Computed values

* NbTl₂CsS₄ [I4̄2m, tetragonal]: LAK calculated minimum vertical band gap 3.006 eV
* orthoenstatite-type MgGeO₃, (001) in-plane biaxial strain of -0.75%: HSE06 calculated minimum vertical band gap 5.074 eV, directionally averaged hole effective mass (harmonic mean) 6.368 m_e, strain energy 0.883 meV/atom, half-trace of the in-plane stress tensor (compression negative) -1.685 GPa [experiment: unstrained MgGeO3 (Pbca): optical gap = 5.68 eV (polycrystal, 295 K, diffuse reflectance)]
* SrCu2GeS4 [I-42m]: PBEsol calculated minimum vertical band gap 0.774 eV
* ScInGaAlAs4 [Pm]: PBEsol calculated minimum vertical band gap 0.584 eV
* SrPbW2S8 [I-4]: GW (G0W0@r2SCAN) calculated minimum vertical band gap 2.225 eV
* SnZr₂S₆ [P3̄m1, trigonal]: HSE06+D3 calculated minimum vertical band gap 2.512 eV, directionally averaged hole effective mass (harmonic mean) 0.419 m_e
* PbCdF₆ [R3̄, rhombohedral]: DSH calculated minimum vertical band gap 5.743 eV
* MoWSSe₃ [P2₁/m, monoclinic]: rev-vdW-DF2 calculated minimum vertical band gap 1.210 eV
* HgMg₅SSe₅ [R3, rhombohedral]: B3LYP calculated minimum vertical band gap 3.180 eV
* zinc blende CdSe [F4̄3m, cubic], (110) plane strained biaxially by +2.4%, remaining dimensions unchanged: HSE12s calculated minimum vertical band gap 1.422 eV, directionally averaged hole effective mass (harmonic mean) 0.298 m_e [experiment: unstrained CdSe (P63mc): hole mass = 0.6 m_e (density-of-states); unstrained CdSe (zinc blende, F-43m): band gap = 1.71 eV]
* Si₄Ge₃Sn [Amm2, orthorhombic], under 4 GPa: HSE06 calculated minimum vertical band gap 0.678 eV
* Hg₂PbS₂Se [C2, monoclinic], lattice parameters set to CdHg₂S₂Se values: r²SCAN calculated minimum vertical band gap 1.401 eV